[HSE06] Hf3C2N [P-3m1]: stiffness matrix element C33 = 520.8 GPa, stiffness matrix element C44 = 205.9 GPa, Poisson's ratio (Hill) = 0.187, longitudinal acoustic velocity (polycrystalline average) = 6.388 km/s, polycrystalline transverse sound velocity = 3.963 km/s, Debye characteristic temperature from elastic data = 564.8 K
[PET-OMat-S (machine-learned potential)] KRhTe2 [C2/m, monoclinic]: mean atomic volume = 29 Å3/atom
[MS-B86bl] InAl4Sb2P3 [Cm, monoclinic]: mean atomic volume = 25 Å3/atom
[rVV10] TeSe2 [R-3m]: mean atomic volume = 29 Å3/atom
[PBEsol] HfZrPd3Ag [Imm2, orthorhombic]: bulk modulus K = 165 GPa
[r2SCAN] Li2AcGaSe3S [Cm, monoclinic]: formation energy from the elements = -1.6 eV/atom
[r2SCAN] Hf2SSeTe2 [Imm2, orthorhombic]: density of electronic states g(E) within roughly 0.2 eV on either side of the Fermi level = 0.141 states/eV per atom
[PBEsol] CdIn2Se2Te2 [C2, monoclinic]: electron effective mass = 0.09 m_0
[r2SCAN] 21R-SiC [R3m]: mean atomic volume = 10 Å3/atom; vs experiment: SiC (P3m1): volume = 10.33 Å³/atom (diffraction)
[PBEsol] Ga2Al2B3Sb7 [I-4m2, tetragonal]: mean atomic volume = 24 Å3/atom
[DD-r2SCANH] SrHfNb2O8 [P-3m1, trigonal], at the lattice parameters of SrHfV2O8: computed bandgap energy = 7.1 eV
[PET-MAD-S 1.6 (machine-learned potential)] alumina (Al2O3) [R3m, rhombohedral], (0001) biaxial strain, ε = +1.5%: elastic strain energy = 7.148 meV/atom, average in-plane stress (tensile positive) = 8.140 GPa
[HSE06] lead metaniobate (PbNb2O6) [C2/m, monoclinic] (remark: doubtful): hole effective mass (harmonic mean over directions) = 0.718 m_0
[HSE06] MgHgZn3Te5 [R3m, rhombohedral]: computed bandgap energy = 1.3 eV
[PBEsol] LiFeZrSnO6 [R3] (remark: not the ground state): isotropic shear modulus μ (Hill approximation) = 58.04 GPa, modulus of elasticity (Hill average) = 152.7 GPa, stiffness matrix element C11 = 241.8 GPa, stiffness matrix element C12 = 116.8 GPa, stiffness matrix element C13 = 82.59 GPa, stiffness matrix element C33 = 203.8 GPa
[PBEsol] La2Ni2GeP [P-6m2, hexagonal]: bulk modulus K = 106 GPa
[r2SCAN] Zn5Cu4 [I4/mmm]: mean atomic volume = 13 Å3/atom
[HSE06] LaInF4 [C2/c, monoclinic]: mean atomic volume = 23 Å3/atom
[PET-OMAD-S (machine-learned potential)] Ga6AlP3Bi4 [R3m, rhombohedral] (remark: without LO-TO splitting): maximum zone-center phonon frequency (no LO-TO splitting) = 348 cm-1
[r2SCAN] Au2Cu2SnSb [I4mm]: mean atomic volume = 18 Å3/atom
[rigid-ion Morse (force field)] TiSn3O8 [Immm]: mean atomic volume = 12 Å3/atom
[optB88-vdW] Mn5Fe [P-62m, hexagonal]: density of electronic states g(E) within roughly 0.2 eV on either side of the Fermi level = 1.291 states/eV per atom
[HSE06] SrPb3S4 [R-3m, rhombohedral]: computed bandgap energy = 1.5 eV
[PBEsol] hexagonal beryllium nitride, (0001) biaxial strain, ε = +2.4%: elastic strain energy = 13.29 meV/atom, average in-plane stress (tensile positive) = 12.47 GPa
[HSE06] ZnHfO3 [R3c, rhombohedral], uniaxial strain ε = -0.75% along [1-100]: computed bandgap energy = 5.4 eV
[r2SCAN+rVV10] Sn2Sb2Te5 [P-3m1, trigonal]: formation energy from the elements = -0.2 eV/atom
[PBEsol] Rb2AlH5 [P4/mmm, tetragonal]: stiffness matrix element C13 = 11.59 GPa, stiffness matrix element C33 = 58.65 GPa, stiffness matrix element C44 = 18.96 GPa, Poisson's ratio (Hill) = 0.195, longitudinal acoustic velocity (polycrystalline average) = 4.084 km/s, polycrystalline transverse sound velocity = 2.514 km/s
[PET-OMAD-S (machine-learned potential)] BaTeSeS [Pmm2, orthorhombic]: mean atomic volume = 29 Å3/atom
[r2SCAN+rVV10] NbCoGa2 [P4/mmm], -1% uniaxial strain along [100]: density of electronic states g(E) within roughly 0.2 eV on either side of the Fermi level = 0.399 states/eV per atom, average vF = 4.988 10⁵ m/s, spin polarisation near the Fermi level = -1.56 %, max. atomic spin moment ms = 0.799 Bohr magnetons
[HSE06] Zn2GeTe4 [I-42m], +1.5% uniaxial strain along [100], other dimensions held: computed min. direct gap = 1.832 eV, elastic strain energy = 0.978 meV/atom, stress along the uniaxial loading direction (positive for tension) = 0.660 GPa
[MACE-MPA-0 (machine-learned potential)] Ti2InO [P63/mmc, hexagonal]: stiffness matrix element C44 = 67.88 GPa, Poisson's ratio (Hill) = 0.319, longitudinal acoustic velocity (polycrystalline average) = 5.598 km/s, polycrystalline transverse sound velocity = 2.888 km/s, Debye characteristic temperature from elastic data = 394.8 K
[HSE06] AuAgIn2 [Pm]: density of electronic states g(E) within roughly 0.2 eV on either side of the Fermi level = 0.280 states/eV per atom, average vF = 11.11 10⁵ m/s